According to optB86b-vdW, ordered TiSi₀.₅Ge₁.₅ (space group P3m1, No. 156) (remark: doubtful: the gap is so narrow that the bands may be crossed or inverted) has a calculated E_g (direct) of 0.251 eV.
According to HSE, Heusler MgNi₂In has a formation enthalpy of -0.25 eV/atom.
At the r²SCAN level, LaAg2Al2 (space group I4/mmm) (+1.5% biaxial strain in the (110) plane) shows a minimum optical phonon frequency ω_min at the Γ point (imaginary modes negative) of 60.28 cm^-1.
According to HSE, yttrium hafnate (Y₂Hf₂O₇) (space group C2/m, No. 12) has a formation enthalpy of -3.62 eV/atom.
According to rVV10, P₂Se (space group P2₁/m, No. 11) has a V/N of 22.4 Å³ per atom.
According to GGA-PBEsol, the Hf-Pd-Au compound Hf₂PdAu (space group Fm3̄m, No. 225) has a density of electronic states g(E) within roughly 0.2 eV on either side of the Fermi level of 0.989 states/eV per atom and a Fermi-surface average of v_F of 4.461 10⁵ m/s.
At the mBEEF level, the hafnium gallium carbide Hf₂GaC (space group P6₃/mmc, No. 194) shows a V/N of 15.8 Å³ per atom.
According to PET-OMat-S (machine-learned potential), the Mo-Ru-Ni compound Mo₂Ru₃Ni (space group P3m1, No. 156) (under +0.75% shear between [112̄0] and [11̄00]) (remark: without LO-TO splitting) has an ω_max(Γ) of 245 cm^-1.
According to GFN1-xTB (tight binding), GeSi9C2 (space group Pmm2) (+0.8% uniaxial strain along [100]) has a calculated E_g (direct) of 0.557 eV.
At the r2SCAN+D3(BJ) level, rock salt zinc monoxide (space group Fm3̄m, No. 225) shows a V/N of 9.6 Å³ per atom. Measurements on ZnO (P63mc) find a volume of 11.80 Å³/atom (diffraction).
According to r²SCAN, the Ag-Cu compound Ag₅Cu₃ (space group P4/mmm, No. 123) ([110] axis strained uniaxially by -0.75%) has a minimum optical phonon frequency ω_min at the Γ point (imaginary modes negative) of 48.52 cm^-1.
According to r²SCAN, full-Heusler ScCo₂Sn (at 15 GPa) has a minimum optical phonon frequency ω_min at the Γ point (imaginary modes negative) of 223.0 cm^-1.
According to SevenNet-l3i5 (machine-learned potential), the lutetium zirconium sulfide Lu₂Zr₂S₇ (space group Fd3̄m, No. 227) has a V/N of 23.2 Å³ per atom.
According to GGA-PBEsol, the W-Ni compound WNi₃ (space group R3̄m, No. 166) has a V/N of 11.7 Å³ per atom.
According to rev-vdW-DF2, nickel monosilicide (NiSi) (space group Pmmn, No. 59) has a V/N of 11.6 Å³ per atom. As measured, NiSi (Pnma) has a volume of 12.09 Å³/atom (diffraction).
According to revTPSS, the yttrium zirconium nitride YZr₃N₄ (space group Cmmm, No. 65) has a formation enthalpy of -1.86 eV/atom.
According to OFR2, silicon(IV) oxide (SiO₂) (space group R32, No. 155) (at 5 GPa) has a V/N of 14.6 Å³ per atom. Experimentally, SiO2 (P3221) at ambient pressure has a volume of 12.56 Å³/atom (diffraction).
According to DD-RSH-CAM, ordered Cd₀.₂₅Hg₀.₂₅Zn₀.₅Te (space group Cm, No. 8) has a calculated band gap of 1.45 eV.
At the GW (G0W0 from r2SCAN) level, ordered ZnS₀.₅Se₀.₅ (space group I4̄2d, No. 122) shows a calculated E_g (direct) of 3.074 eV.
At the GGA-PBEsol level, the Hf-Sc-Co compound HfScCo (space group Ima2, No. 46) shows a density of electronic states g(E) within roughly 0.4 eV on either side of the Fermi level of 1.092 states/eV per atom and a highest phonon frequency at q = 0 for the cell used in the calculation of 245.8 cm^-1.
According to GGA-PBEsol, In₆N₂AsPSb₂ (space group Cm, No. 8) has a density of 5.933 g/cc, an average nearest-neighbor distance of 2.419 Å, a unit cell dimension a of 22.09 Å, a lattice constant b of 4.065 Å, a unit-cell edge length c of 7.003 Å and a β angle of the conventional unit cell of 108.3 deg.
According to GGA-PBEsol, the silver rhodium lead sulfide AgRhPbS₄ (space group Imma, No. 74) (remark: without LO-TO splitting) has an ω_max(Γ) of 356 cm^-1.
At the OFR2 level, body-centered cubic molybdenum shows a V/N of 15.5 Å³ per atom. In experiments on it, the volume is 15.58 Å³/atom (diffraction).
At the r²SCAN level, FrAu2CuSe2 (space group C2/m) (+1% uniaxial strain along [010]) shows a static dielectric constant of 7.5.
At the optB88-vdW level, the Mg-Co-Ga compound MgCoGa (space group I4mm, No. 107) (in the unit cell of MgRuGa) shows a density of electronic states g(E) within roughly 0.2 eV on either side of the Fermi level of 0.582 states/eV per atom, a Fermi-surface average of v_F of 3.960 10⁵ m/s, a spin polarization near E_F of -5.90 % and a maximum site-projected spin moment of 0.648 μ_B.
At the GGA-PBEsol level, CaPdCuZn (space group R3m) shows a V/N of 19.0 Å³ per atom.
According to r2SCAN+SOC, the Ca-Au-Cu compound Ca₄AuCu (space group I422, No. 97) has a calculated band gap of 0.00 eV.
According to GGA-PBEsol, ordered Ba₂PI₀.₅Br₀.₅ (space group P2/m, No. 10) has an elastic Debye temperature θ_D of 183.5 K.
According to GGA-PBEsol, Ga₄NP₂Sb (space group R3m, No. 160) has a V/N of 19.7 Å³ per atom.
At the rVV10 level, 1T-MnSe2 (space group P-3m1) shows a density of electronic states g(E) within roughly 0.4 eV on either side of the Fermi level of 0.570 states/eV per atom, a spin polarization near E_F of -21.02 % and a maximum site-projected spin moment of 2.969 μ_B. Experimentally, MnSe2 (pyrite, Pa-3) has an ordered moment of 5 μB (for Mn).
At the r2SCAN+SOC level, the W-V compound WV₄ (space group P1̄, No. 2) shows a density of electronic states g(E) within roughly 0.4 eV on either side of the Fermi level of 1.326 states/eV per atom.
According to MACE-MPA-0 (machine-learned potential), ordered Mg₀.₂₅Cd₀.₅Zn₀.₂₅S (space group Pm, No. 6) has a B_0 of 54 GPa.